Calculated properties

PdN6H12O4 (space group C2/m) by SevenNet-0 (machine-learned potential) (remark: doubtful: it includes the strain energy of another functional's geometry) → formation energy -0.43 eV/atom
Ru3Sn2 (space group R-3m), on the lattice of Fe3Sn2 by PBEsol → calculated band gap 0.00 eV
yttrium sesquioxide (space group P42/mcm) by PBE (remark: doubtful: it includes the strain energy of another functional's geometry) → formation energy -3.27 eV/atom; vs lab value: Y2O3 (Ia-3): formation enthalpy -1906 kJ/mol, or -3.951 eV/atom (298 K)
In2GaSb3Te9, sheet by GLLB-SC → hole mass (harmonic mean over directions) 0.287 m_e
L12 Pd3Au (space group Pm-3m), -1% biaxial strain in the (110) plane by r2SCAN → density of states within about 0.2 eV of the Fermi level 1.163 states/eV per atom, energy relative to the unstrained cell 2.401 meV/atom, mean in-plane stress, positive in tension -2.439 GPa
TiNbSn2O6 (space group I4mm), +1.5% isotropic strain within the (001) plane by PET-MAD-S 1.6 (machine-learned potential) → energy relative to the unstrained cell 1.428 meV/atom, mean in-plane stress, positive in tension 1.174 GPa
InBe4Au3 (space group R3) by PBE → volume 13.8 Å³/atom
WRe3Se5Te3 (space group P3m1) by rVV10 → density 9.022 g/cm³, mean distance to the nearest neighbour 2.626 Å, lattice constant a 3.494 Å, lattice constant c 26.46 Å, mean distance from the Re site to its 6 nearest neighbours 2.619 Å
MoNbSe3Te (space group P3m1), +0.8% isotropic strain within the (0001) plane by PBE+D3(BJ) → lattice constant a 3.420 Å, lattice constant c 12.90 Å, density 7.034 g/cm³, mean distance to the nearest neighbour 2.600 Å, shortest distance from Te to its first shell of neighbours 2.781 Å, longest distance from Te to its first shell of neighbours 2.781 Å
rhombohedral potassium metaniobate, at a pressure of 4 GPa by PW91 (remark: without LO-TO splitting) → highest zone-center phonon frequency 574 cm-1; vs lab value: KNbO3 (R3m) at ambient pressure: highest zone-centre phonon 600 cm⁻¹ (A1(TO) frequency)
ordered InP0.5Sb0.5 (space group R3m) by PBE (remark: doubtful) → density of states within about 0.2 eV of the Fermi level 0.042 states/eV per atom
Cr3Si-type AlMo3, -1.2% isotropic strain within the (001) plane by r2SCAN → density of states within about 0.2 eV of the Fermi level 0.412 states/eV per atom, energy relative to the unstrained cell 7.560 meV/atom, mean in-plane stress, positive in tension -6.530 GPa